compound	space group	functional	result	measured
rhombohedral C3Re2W2	R-3m	DFT (r2SCAN)	magnetic moment 0.00 μ_B/atom	-
orthorhombic Cu2Li4Se3	Immm	r2SCANh	magnetic moment 0.00 μ_B/atom	-
hexagonal BBeCo3Sc	P6/mmm	DFT (PBE)	maximum on-site magnetic moment 0.19 μB; saturation magnetization 0.08 T; absolute spin polarisation at the Fermi level 28 %; FM stabilisation energy against the most favourable competing order 1 meV per magnetic atom	-
cubic ordered Mg0.25Zn0.75Te	P-43m	r2SCAN+rVV10	V/N 29.4 Å³/atom	-
triclinic FeLi4O5	P-1	r2SCAN+U	theoretical minimum direct band gap 0.91 eV	-
tetragonal LiMnP	P4/nmm	r2SCAN+rVV10	ΔH_f -0.75 eV/atom	-
hexagonal GdNiSb	P63/mmc	DFT (PBE)	maximum on-site magnetic moment 6.97 μB; saturation magnetization 1.26 T; absolute spin polarisation at the Fermi level 61 %; FM stabilisation energy against the most favourable competing order 4 meV per magnetic atom	-
K3Cu3As2	R-3m	DFT (PBE)	ΔH_f -0.32 eV/atom	-
monoclinic BeCl6CrCs2	P21/m	r2SCAN+rVV10	density 3.09 g/cc; E_compound − E_competing phases 21 meV atom⁻¹; cohesion energy 3.65 eV/atom	-
NaFeAs	P4/nmm	r2SCAN+rVV10	ΔH_f -0.40 eV/atom	-
trigonal AgGaSSe	P32	DFT (PBE)	magnetic moment 0.00 μ_B/atom	-
monoclinic ScOF	P21/c	r2SCANh	V/N 11.4 Å³/atom	volume = 11.46 Å³/atom (diffraction)
HfSeS	P3m1	DFT (r2SCAN)	magnetic moment 0.00 μ_B/atom	-
rhombohedral F4Fe	R-3	r2SCAN+U+rVV10	V/N 12.8 Å³/atom	-
cubic OsU	I213	DFT (r2SCAN)	density 19.99 g/cc; cohesion energy 6.91 eV/atom; Fermi-level density of states 1.21 per eV per atom	-
orthorhombic Li2MnO2	I212121	DFT (r2SCAN)	maximum on-site magnetic moment 3.75 μB; saturation magnetization 0.00 T; FM stabilisation energy against the most favourable competing order -276.7 meV per magnetic atom	-
CoAsO4	P3121	hybrid DFT (HSE06)	theoretical band gap 3.10 eV	-
orthorhombic AsCrS	Pca21	DFT (r2SCAN)	V/N 17.5 Å³/atom	-
orthorhombic GdSi	Pnma	DFT (r2SCAN)	density 6.90 g/cc; E_compound − E_competing phases 12 meV atom⁻¹; cohesion energy 5.18 eV/atom; Fermi-level density of states 0.46 per eV per atom	density = 6.976 g/cm³ (X-ray)
cubic Cl2NaTl	Fd-3m	r2SCAN+rVV10	V/N 26.7 Å³/atom	-
cubic Pd2SnY(331) surface	Fm-3m	DFT (r2SCAN)	surface energy γ 1.21 J/m^2	-
monoclinic Cs3F9Mn2	Cm	r2SCAN+U+rVV10	density 4.39 g/cc; E_compound − E_competing phases 46 meV atom⁻¹	-
monoclinic H2I2O	P21	r2SCAN+D4	magnetic moment 0.00 μ_B/atom	-
orthorhombic GaGeY3	Cmmm	DFT (r2SCAN)	density 5.45 g/cc; E_compound − E_competing phases 51 meV atom⁻¹; cohesion energy 4.58 eV/atom; Fermi-level density of states 0.39 per eV per atom	-